Calculated properties

spinel Fe2GeO4 was studied in r2SCAN+U, where its energy of a vacancy of O in a face equals 2.93 eV.

Sr2CeNb2N6 (I4/mmm, no. 139) was studied in r2SCAN, where its magnetic moment equals 0.00 μB per atom.

BaAgSeF (P4/nmm, no. 129) was studied in r2SCAN+rVV10, where its magnetic moment equals 0.00 μB per atom.

When Bi2TeSe2 (alloy, R-3m) is measured, the band gap is 0.25 eV (ARPES at 10-80 K). Within HSE06, skippenite (Bi2TeSe2) (R-3m, no. 166) is found to have a calculated least direct gap of 1.05 eV and a calculated band gap with spin-orbit coupling of 0.00 eV.